{"formula": "BaGa2SiS6", "sg": "P1", "measured": "BaGa2SiS6 (alloy, R3): band gap = 3.75 eV", "xc": "DD-r2SCANH with spin-orbit coupling", "calculated band gap [eV]": 4.32}
{"formula": "Pt2S3", "sg": "Cmmm", "xc": "r2SCAN+D4", "formation energy [eV per atom]": -0.30}
{"formula": "CuYTe2", "sg": "P2/m", "xc": "AMSET without the carriers' screening of phonons (r2SCAN's bands fitted to HSE06's, with spin-orbit coupling)", "share of polar phonons in the pure crystal's scattering of electrons at 600 K [%]": 98, "ratio of the best axis's peak power factor with electrons at 600 K by AMSET to the worst axis's at that doping": 6.7, "peak power factor with electrons at 600 K by AMSET along the best axis [μW/(cm K²)]": 12.0, "conductivity with 10¹⁹ electrons per cm³ at 600 K by AMSET [S/cm]": 62, "mobility with 10¹⁹ electrons per cm³ at 600 K by AMSET [cm²/(V s)]": 39}
{"formula": "Cu5La4Sb8", "sg": "P4mm", "xc": "DFT (r2SCAN)", "net magnetic moment [μB per atom]": 0.00}
{"formula": "ScY2N3", "sg": "P-3m1", "xc": "hybrid DFT (HSE06)", "net magnetic moment [μB per atom]": 0.00}
{"formula": "TiZrC", "sg": "Imma", "case": "wavelength: 633, thickness: 10", "xc": "DFT-PBEsol", "redness a* less yellowness b*": -2.2}
{"formula": "Zr5GeSb3", "sg": "P63/mcm", "xc": "DFT (r2SCAN)", "net magnetic moment [μB per atom]": 0.00}
{"formula": "half-Heusler SnRhTa", "case": "temperature: 600, carriers: holes, doping: 19", "xc": "DFT (r2SCAN)", "mobility of holes at 600 K by AMSET along the second-best axis [cm²/(V s)]": 16, "share of polar phonons in the pure crystal's scattering of holes at 600 K [%]": 83, "rate at which polar phonons scatter holes in the pure crystal at 600 K [per ps]": 79.4, "mobility with 10¹⁹ holes per cm³ at 600 K by AMSET [cm²/(V s)]": 14, "conductivity with 10¹⁹ holes per cm³ at 600 K by AMSET [S/cm]": 23, "peak power factor with holes at 600 K by AMSET along the best axis [μW/(cm K²)]": 107.0}